Compound & Space group & System & Method & Formation energy [eV/atom] & experimental value \\
\hline
Ag1 Cl6 Cs2 Mn1 & No. 139 & - & HSE06 & -1.52 & - \\
Au2 Ru1 Te3 & No. 6 & - & r²SCAN+rVV10 & -0.17 & - \\
Sc2SnSiSe6 & P-1 & - & r²SCAN+rVV10 & -1.16 & - \\
Mn2 Na3 P3 & No. 166 & - & r2SCAN & -0.30 & - \\
Cu2 V3 W5 & No. 2 & - & r2SCAN & -0.05 & - \\
Ba5 C2 Cu1 O2 & No. 63 & - & r2SCAN & -1.03 & - \\
Ni1 Ti2 W3 & No. 123 & - & BEEF-vdW & -0.15 & - \\
Li2 O1 & No. 189 & - & r2SCAN & -1.87 & Li2 O1 (cubic, Fm-3m): formation enthalpy = -597.9 kJ/mol, or -2.066 eV/atom (298.15 K) \\
F8 Ta1 Y1 & No. 7 & - & r²SCAN+rVV10 & -3.89 & - \\
wolframite-type InVO4 & P2/c & - & r2SCAN & -2.22 & - \\
KCuFe$_{2}$Se$_{4}$·H$_{2}$O & No. 76 & - & r2SCAN & -0.73 & - \\
Ca1 F2 P2 Pt3 & No. 12 & no spin & r2SCAN & -1.83 & - \\
Al1 Cl1 O1 & No. 59 & - & SCAN & -2.67 & formation enthalpy = -794.8 kJ/mol (powder, 298 K, solution calorimetry) \\
P1 Sc1 & No. 194 & - & r²SCAN+rVV10 & -1.45 & P1 Sc1 (Fm-3m): formation enthalpy = -343 kJ/mol (298 K, Knudsen effusion at 1767-2209 K) \\
C1 Fe1 K1 O4 & No. 14 & - & r²SCAN+U & -1.79 & - \\
Te3 Y1 Zr2 & No. 8 & - & r²SCAN+rVV10 & -1.20 & - \\
Ba2 Fe7 Ga1 Mn2 O16 & No. 3 & - & r²SCAN+U & -2.01 & - \\
B4 Ir8 Mn3 Pt1 & No. 160 & - & r2SCAN & -0.34 & - \\
CaMnSi2O6 & C2/c & - & r²SCAN+U & -3.04 & formation enthalpy = -2947.2 kJ/mol (clinopyroxene, 298 K) \\
Bi1 In1 O3 & No. 161 & - & r2SCAN & -1.54 & - \\
O2 Sb1 Ti1 & No. 164 & - & r²SCAN+U+rVV10 & -2.13 & - \\
N5 Nb2 Sc1 Zn1 & No. 8 & - & r2SCAN & -1.08 & - \\
Ge1 S4 V2 & No. 227 & - & r2SCAN & -0.93 & - \\
Ca3 O2 & No. 164 & - & r2SCAN & -2.46 & - \\
As3 Fe2 Ge1 & No. 4 & - & r2SCAN & -0.04 & - \\
Co5 Ir4 K3 Mg3 O24 & No. 149 & - & r²SCAN+rVV10 & -1.37 & - \\
Pd2HgPb & Fm-3m & - & r²SCAN+rVV10 & -0.23 & - \\
ordered Cs$_{0.5}$Na$_{1.5}$S$_{5}$ & No. 14 & - & HSE06 & -0.58 & - \\
C$_{5}$H$_{4}$ & No. 6 & - & r²SCAN+rVV10 & -0.07 & - \\
Al2 Lu1 Mn1 & No. 63 & - & r2SCAN & -0.39 & - \\
Bi1 La1 O4 Zn1 & No. 29 & - & r²SCAN+rVV10 & -2.19 & - \\
Ga1 O3 Ti1 & No. 162 & no spin & r²SCAN+U & -2.68 & - \\